DFT results

Compound & Symmetry & Case & experiment & Theory & Remark & Result \\
\hline
rhombohedral AuScO2 & R-3m, no. 166 & - & - & DFT-r2SCAN & - & electronic contribution to the dielectric constant 6.62; ionic part of the relative permittivity 7.02; refr. index 2.57; birefringence magnitude 0.267; below-bandgap Fresnel reflectance 0.194; αe 8.59 Å³ per formula unit \\
rhombohedral TlErTe2 & R-3m, no. 166 & - & - & r2SCAN+rVV10 & - & √⟨u²⟩ per Cartesian component for Tl at 0 K 0.045 Å; √⟨u²⟩ per Cartesian component for Er at 0 K 0.037 Å; √⟨u²⟩ per Cartesian component for Te at 0 K 0.040 Å \\
orthorhombic Cs2PdSb2 & Cmcm, no. 63 & at 300 kelvin & - & r2SCAN+rVV10 & - & phonon thermal conductivity 0.38 W m-1 K-1; phonon thermal conductivity of the isotopically pure crystal 0.38 W m-1 K-1; lattice thermal conductivity κL for 100 nm grains 0.33 W m-1 K-1; lattice heat diffusivity 0.36 mm²/s; CV per unit volume 1.06 MJ/(m³ K); anharmonic phonon linewidth as a percentage of phonon frequency (weighted by heat capacity) 6.0 \\
orthorhombic Sr2MgBi2 & Cmc21, no. 36 & conduction electrons & - & r2SCAN with spin–orbit coupling & The undoped crystal's own electrons and holes change the coefficient by 10 μV/K or more up to 10¹⁸ per cm³ at 600 K and up to 10¹⁹ at 900 K, and the second set's often at heavier doping and lower temperature too. Those values hang on the gap, and on giving electrons and holes the same relaxation time. r2SCAN usually makes a gap too narrow. HSE06 gives these bands a gap of 0.47 eV & maximum PF/τ at 300 K 4.6 ×10¹⁰ W/(m K² s); maximum PF/τ at 600 K 11 ×10¹⁰ W/(m K² s); maximum PF/τ at 900 K 20 ×10¹⁰ W/(m K² s) \\
PrAlO3 & Pm-3m & electrons & - & DFT-HSE06 & - & Seebeck coefficient (1e+18 cm⁻³ doping, 900 K) -580 uV/K; Seebeck coefficient (1e+19 cm⁻³ doping, 900 K) -382 uV/K; Seebeck coefficient (1e+20 cm⁻³ doping, 900 K) -194 uV/K; Seebeck coefficient (1e+21 cm⁻³ doping, 900 K) -61 uV/K \\
tetragonal FeMoO4Cl & P4/nmm, no. 129 & - & volume 16.24 Å³/atom (diffraction) & r2SCAN+U & - & V/N 17.0 A^3/atom \\
TiNb3N4 & Pm-3m & Ti 2p core level, reference: titanium, in space group 194 & - & DFT-r2SCAN & - & core-level binding energy referenced to the Fermi level 454.69 eV; core-level shift (CLS) 0.89 eV; initial-state contribution to the core-level shift 1.17 eV; relaxation contribution to the binding energy shift -0.28 eV \\
monoclinic copper metagermanate (CuGeO3) & C2/m, no. 12 & - & - & r2SCAN+rVV10 & - & heat capacity per unit mass at constant volume and 298 K 0.494 kJ/(kg K) \\